Mg3ZnO4 [Pm-3m, no. 221], ε_[111] = -4.5%, uniaxial; r²SCAN; lattice constant a 4.184 Å; density 4.595 g/cm³; mean distance to the nearest neighbour 2.092 Å; shortest distance from Zn to its first shell of neighbours 2.092 Å; longest distance from Zn to its first shell of neighbours 2.092 Å; mean transverse strain 0.980 %
IrNi2InB [P4/mmm, no. 123]; r²SCAN; lattice constant a 3.947 Å; lattice constant c 4.050 Å; density 11.45 g/cm³; mean distance to the nearest neighbour 2.147 Å; mean distance from B to its 6 nearest neighbours 1.991 Å
Hf3Pt2SSe9 [P3m1]; r²SCAN+rVV10; lattice constant a 3.718 Å; lattice constant c 29.57 Å; density 7.826 g/cm³; mean distance to the nearest neighbour 2.588 Å; shortest distance from Hf to its first shell of neighbours 2.550 Å; longest distance from Hf to its first shell of neighbours 2.675 Å
CN [Pnnm, no. 58]; r²SCAN; lattice constant a 3.937 Å; lattice constant b 5.296 Å; lattice constant c 2.366 Å; density 3.502 g/cm³; mean distance to the nearest neighbour 1.428 Å; shortest distance from N to its first shell of neighbours 1.428 Å [experiment: a = 3.935 Å (single crystal, synchrotron single-crystal XRD, on the paper's own axes)]